Calculated properties

formula, space group, functional, result, lab value
cubic CsLiSi2 (cesium lithium silicide), "Fd-3m, no. 227", r²SCAN, enthalpy of formation -0.17 eV atom⁻¹, -
orthorhombic cesium oxide, "Pnma, no. 62", HSE06 under pressure (with r2SCAN+rVV10's cells and pressures), volume deformation potential aV of the HSE06 gap -5.52 eV; HSE06 volume deformation potential of the minimum direct band gap -5.39 eV, -
Hg4O3Br, P-1, r2SCAN+rVV10, enthalpy of formation -0.44 eV atom⁻¹, -
CaZn2, I41/amd, r²SCAN, enthalpy of formation -0.28 eV atom⁻¹, CaZn2 (Imma): formation enthalpy -22.5 kcal/mol (298 K)
tetragonal LiAgTe (lithium silver telluride), "I4/mmm, no. 139", HSE, calculated band gap 2.27 eV, -
monoclinic Lu2Cr4Al3C3 (lutetium chromium aluminum carbide), "C2/m, no. 12", r²SCAN, maximum local magnetic moment 1.25 μB; magnetic polarization J 0.00 T; absolute spin polarisation at the Fermi level 0.0 %; energy advantage of parallel spin alignment over the best alternative arrangement -5 meV per magnetic atom, -
rhombohedral SrBiSnI4 (strontium bismuth tin iodide), "R-3m, no. 166", r2SCAN+rVV10, enthalpy of formation -1.03 eV atom⁻¹, -
AlAsO4, I-4, r2SCAN0, calculated Eg^dir 7.93 eV; calculated density 2.80 g/cm³; energy relative to competing phases 11 meV per atom, "AlAsO4 (trigonal, P3121): density 3.25 g/cm³ (298 K)"
tetragonal copper(II) metaarsenite, "P42/mbc, no. 135", r²SCAN, atomic volume 14.9 Å³ per atom, volume 14.65 Å³/atom (diffraction)
rhombohedral Ca2Mn3Sb2O12, "R-3, no. 148", r²SCAN, enthalpy of formation -2.17 eV atom⁻¹, -
monoclinic C2H2Cl2, "P21/c, no. 14", rev-vdW-DF2, net spin moment 0.00 μB per atom, -
cubic MgTi3C (magnesium titanium carbide), "Pm-3m, no. 221", r²SCAN, atomic volume 15.3 Å³ per atom, -
tetragonal mercurous fluoride, "I4/mmm, no. 139", r²SCAN, enthalpy of formation -1.36 eV atom⁻¹, formation enthalpy -497 kJ/mol for Hg2F2 (298 K)
orthorhombic iron dinitride, "Pnnm, no. 58", GGA-PBE, maximum local magnetic moment 0.20 μB; magnetic polarization J 0.00 T; absolute spin polarisation at the Fermi level 0.0 %; energy advantage of parallel spin alignment over the best alternative arrangement 0.0 meV per magnetic atom, -
rhombohedral Sr3Zn2Sn2N6 (strontium zinc tin nitride), "R-3m, no. 166", r2SCAN+rVV10, B0 139 GPa, -
tetragonal BaNi2Sn2 intermetallic, "I4/mmm, no. 139", r²SCAN, atomic volume 23.4 Å³ per atom, -